How well do first-principles methods describe Mg3NF3 (Pm-3m)?

### Lattice constant a
| source | value | notes |
|---|---|---|
| DFT (PBEsol) | 4.215 Å | calculated |
| r2SCAN meta-GGA | 4.193 Å | calculated |
| expt. | 4.216 Å | diffraction |

### Volume
| source | value | notes |
|---|---|---|
| r2SCAN meta-GGA | 10.63 Å³/atom | calculated |
| optPBE-vdW | 10.94 Å³/atom | calculated |
| PET-OMAD-S (machine-learned potential) | 10.72 Å³/atom | calculated |
| DFT-LDA | 10.26 Å³/atom | calculated |
| DFT (PBEsol) | 10.66 Å³/atom | calculated |
| PET-MAD-S 1.6 (machine-learned potential) | 10.64 Å³/atom | calculated |
| HSE06 hybrid DFT | 10.67 Å³/atom | calculated |
| DFT (PBE) | 11.06 Å³/atom | calculated |
| r²SCAN+rVV10 | 10.54 Å³/atom | calculated |
| expt. | 10.71 Å³/atom | diffraction |

### Density
| source | value | notes |
|---|---|---|
| DFT (PBE) | 3.09 g/cm³ | calculated |
| r²SCAN+rVV10 | 3.24 g/cm³ | calculated |
| HSE06 hybrid DFT | 3.2 g/cm³ | calculated |
| r2SCAN meta-GGA | 3.21 g/cm³ | calculated |
| DFT (PBEsol) | 3.185 g/cm³ | calculated |
| expt. | 3.18 g/cm³ | cubic, X-ray density, powder X-ray diffraction |